Calculations on InGa5P3As3 (Pmm2) with DFT (LDA) yield a formation energy of -0.32 eV/atom.
With DFT-PBEsol, we obtain for BaYSi4 (P6/mmm) a density of states within about 0.4 eV of the Fermi level of 0.468 states/eV per atom.
Calculations on BaScIrO6 (P312) with revTPSS yield a net magnetic moment of 0.22 μB/atom.
With DFT (LDA), we obtain for CoPtNi6 (P-6m2) a density of states within about 0.2 eV of the Fermi level of 1.637 states/eV per atom, a spin polarisation near the Fermi level of -75.00 % and a largest spin moment on one atom of 1.753 μB.
Calculations on Cs2AgSbCl6 double perovskite (Fm-3m) with vdW-DF-cx yield a volume of 30.4 Å³/atom. Measurements on Cs2AgSbCl6 (Fm-3m) find a volume of 30.32 Å³/atom (213 K, diffraction).
Calculations on SrPdSb (P6_3/mmc) with r2SCAN+SOC yield a volume of 27.4 Å³/atom.
With PBEsol+DMFT, we obtain for CuAgIrBr6 (R3) a largest lasting moment of a d shell in the paramagnet of 0.001 μB, a largest instantaneous moment of a d shell of 0.090 μB and a mass enhancement of the quasiparticles of 1.000.
Calculations on HfNbCoGe2 (C2/m) (+1% biaxial strain in the (001) plane) with DFT-r2SCAN yield a density of states within about 0.2 eV of the Fermi level of 0.494 states/eV per atom, an energy relative to the unstrained cell of 2.866 meV/atom and a mean in-plane stress, positive in tension of 2.977 GPa.